First-principles data

[r²SCAN] wurtzite AgBr [P63mc]: volume per atom = 30.5 Å³/atom; vs measured: AgBr (Fm-3m): volume = 24.07 Å³/atom (diffraction)
[r²SCAN] BAsO3 [P212121]: volume per atom = 14.0 Å³/atom
[rev-vdW-DF2] LaBr2 [I4/mmm]: volume per atom = 29.0 Å³/atom; vs measured: LaBr2 (P63/mmc): volume = 33.71 Å³/atom (diffraction)
[r²SCAN] BeFeSi [Fdd2]: volume per atom = 9.6 Å³/atom
[r2SCAN+rVV10] OF7P [C2/m]: volume per atom = 13.0 Å³/atom
[HSE06+D3] Sn2Bi2Te2S3 [P-3m1]: volume per atom = 26.9 Å³/atom
[HSE] ZnGa4ON4 [Imm2]: volume per atom = 11.6 Å³/atom
[PBE0] BiCdSrCs2As [Pmc21]: volume per atom = 36.8 Å³/atom
[r²SCAN] Hf4CN3 [P63mc]: volume per atom = 11.8 Å³/atom
[r²SCAN] In5O2 [P-3m1]: volume per atom = 20.5 Å³/atom
[r²SCAN] AlTi3N [Cmcm]: volume per atom = 13.8 Å³/atom
[r²SCAN] Ba3LaPd3Si20 [Pm-3n]: volume per atom = 20.5 Å³/atom
[r2SCAN+U] VO(BO3) [P3]: volume per atom = 18.1 Å³/atom
[HSE06+D3] Si2OS3 [P-31m]: volume per atom = 20.3 Å³/atom
[r²SCAN] Cs2Se6O12(SeO4) [P3]: volume per atom = 22.4 Å³/atom
[r²SCAN] Ta7Hf3C6 [R-3m]: volume per atom = 13.7 Å³/atom